DFT results

MgVO3 (Cmcm, no. 63), -3% uniaxial deformation along [001]
functional: PBEsol+U
maximum local spin moment: 1.034 μB

FeMn4 (I4/m), on the lattice of FeNi4
functional: HSE06
maximum local spin moment: 3.654 μB

CuCd2As2O8 (P-1)
functional: PBEsol+U
maximum local spin moment: 0.670 μB

Hf3VP4 (P3m1, no. 156)
functional: PBEsol
remark: doubtful
maximum local spin moment: 0.134 μB

AgMnO2 (P2/c, no. 13), in the unit cell of NaMnO2
functional: HSE06
maximum local spin moment: 3.392 μB

CaMnS2O8 (C2/m, no. 12)
functional: PBEsol
maximum local spin moment: 4.272 μB

NiGa2S4 (C2/m, no. 12), -1.5% uniaxial deformation along [010]
functional: LDA
maximum local spin moment: 0.961 μB

Ti3Cu (Fm-3m, no. 225)
functional: HSE12s
maximum local spin moment: 1.754 μB
Poisson's ratio (Hill): 0.307

Cu2MnZrSe4 (Fmm2)
functional: PBEsol+SOC
maximum local spin moment: 4.044 μB
largest single-atom μ_orb (magnitude): 0.016 μB

Ba2LaRuO6 (R-3, no. 148), +2% uniaxial deformation along [11-20]
functional: PBEsol+SOC
remark: not the ground state
maximum local spin moment: 1.925 μB
largest single-atom μ_orb (magnitude): 0.032 μB
experiment: unstrained Ba2LaRuO6 (P-1): ordered moment = 1.96 μB (powder, for Ru, neutron diffraction)

MoTlOCl4 (C2, no. 5)
functional: M05-2X
maximum local spin moment: 0.908 μB

TiV2MoO6 (R3, no. 146)
functional: r²SCAN+SOC
remark: doubtful
maximum local spin moment: 1.956 μB
largest single-atom μ_orb (magnitude): 0.049 μB

MoAlOCl4 (C2/m, no. 12)
functional: r²SCAN+rVV10
remark: doubtful
maximum local spin moment: 0.818 μB

InGaAlVAs4 (Pm)
functional: LDA
maximum local spin moment: 2.232 μB

La2FeAlO6 (I4/m), +3% biaxial strain in the (001) plane, other dimensions held
functional: HLE17
remark: not the ground state
maximum local spin moment: 4.006 μB

MgV2I6 (C2/m, no. 12)
functional: r²SCAN+D3(BJ)
maximum local spin moment: 2.804 μB